Simulation summary

We ran HSE06 on rhombohedral CaNi4O8 (R-3m, #166) ([0001] axis strained uniaxially by -1.5%) and found that its net moment is 0.15 μB per atom.

When hexagonal Sc2Cd (P63/mmc, #194) is calculated with r2SCAN-L, the energy of formation is -0.18 eV per atom.

When rhombohedral NbBSe (R-3m, #166) ([1-100] axis strained uniaxially by +0.75%) is calculated with HISS+SOC, the density of states within about 0.2 eV of the Fermi level is 0.155 states/eV per atom.

We ran PBEsol on trigonal Sr2MgS3 (P-3m1, #164) and found that its energy of formation is -1.92 eV per atom.

We ran r2SCAN on hexagonal ZnMoN2 (P63/mmc, #194) and found that its volume is 9.8 Å³ per atom.

We ran rVV10 on orthorhombic Zr4N4At3Br (Fmm2, #42) (remark: doubtful) and found that its hole mass (harmonic mean over directions) is 0.480 m_e.

We ran PBEsol on hexagonal Zr6MnIn2 (P-62m, #189) and found that its bulk modulus is 104 GPa.

We ran TPSSh on monoclinic Li2ThGeSe4 (P2/m, #10) and found that its computed band gap is 1.58 eV.

When monoclinic Sc2H2O2SeS (Pm, #6) is calculated with mBEEF, the mean electron mass is 2.05 electron masses.

We ran PBEsol on trigonal Ga3AlAs4 (P3m1, #156) and found that its energy of formation is -0.34 eV per atom.

When w-BAs ((10-10) in-plane biaxial strain of +1%, no out-of-plane cell relaxation) is calculated with r2SCAN, the mean distance to the nearest neighbour is 2.073 Å, the shortest distance from B to its first shell of neighbours is 2.073 Å and the longest distance from B to its first shell of neighbours is 2.107 Å.

We ran BLYP on tetragonal La2Ag (I4/mmm, #139) and found that its energy of formation is -0.16 eV per atom.

We ran PBEsol on rhombohedral CdInSbTe (R3m, #160) and found that its energy of formation is -0.22 eV per atom.

When hexagonal VCuNi (P-6m2, #187) is calculated with r2SCAN, the volume is 11.7 Å³ per atom.

When trigonal GaAl5N4P2 (P3m1, #156) is calculated with PET-OMAD-S (machine-learned potential), the shear modulus (Hill average) is 65.98 GPa, the Young's modulus (Hill average) is 170.6 GPa, the elastic constant C11 is 218.5 GPa, the elastic constant C12 is 97.61 GPa, the elastic constant C13 is 84.44 GPa and the elastic constant C33 is 268.2 GPa.

We ran EV93 on trigonal Zn5Hg3S8 (P3m1, #156) (fixed Cd5Hg3S8 cell) and found that its computed band gap is 0.73 eV.

When GeP (R-3m) is calculated with LAK (remark: doubtful: the gap is so narrow that the bands may be crossed or inverted), the computed smallest direct gap is 1.589 eV. As measured, GeP (C2/m) has a band gap of 0.9 eV.

We ran r2SCAN+rVV10 on Sr2Au3Si (R-3m) and found that its density of states within about 0.2 eV of the Fermi level is 0.353 states/eV per atom.

When rhombohedral AlBN2 (R3m, #160) is calculated with vdW-DF-C09, the computed band gap is 2.93 eV.

When rhombohedral TiHfC2 (R-3m, #166) (fixed TiVC2 cell) is calculated with WC, the density of states within about 0.2 eV of the Fermi level is 0.135 states/eV per atom.

When KNa2P (Pmmn) (+1.5% biaxial strain in the (001) plane) is calculated with WC, the lowest optical phonon at the zone centre (negative if imaginary) is 36.17 cm⁻¹.

When 4H-ZnS (P63mc) is calculated with HSE06, the computed smallest direct gap is 3.508 eV. Experiment gives it a band gap of 3.85 eV (4H).

When InGaAl2Sb4 (I-4) is calculated with r2SCAN (remark: doubtful), the mean electron mass is 0.16 electron masses.

When tetragonal RhSn2 (I4/mcm, #140) (+1% (001) biaxial strain) is calculated with MACE-MPA-0 (machine-learned potential), the lowest optical phonon at the zone centre (negative if imaginary) is 80.59 cm⁻¹.

When Ca3SSe2 (Immm) is calculated with evGW0@PBEsol, the computed smallest direct gap is 4.487 eV.

We ran PBEsol on orthorhombic Al4PAs3 (Amm2, #38) and found that its energy of formation is -0.46 eV per atom.

When orthorhombic Ga3BNAs3 (Pmm2, #25) is calculated with HISS, the computed smallest direct gap is 0.551 eV and the hole mass (harmonic mean over directions) is 0.193 m_e.

When monoclinic Sr2Ag4AlPbGe2 (C2, #5) is calculated with HSE06, the energy of formation is -0.30 eV per atom.

We ran HSE06 on Ga2In2BN5 (Imm2) and found that its volume is 11.5 Å³ per atom.

When orthorhombic W2Ru5Ag (Amm2, #38) is calculated with PET-OMAD-S (machine-learned potential) (remark: without LO-TO splitting), the top optical phonon is 254 cm⁻¹.

When In3Al2As3P2 (R3m) is calculated with PET-OMat-S+D3(BJ) (machine-learned potential), the bulk modulus is 64 GPa.

When Co3InN (Pm-3m) is calculated with BEEF-vdW, the net moment is 0.59 μB per atom.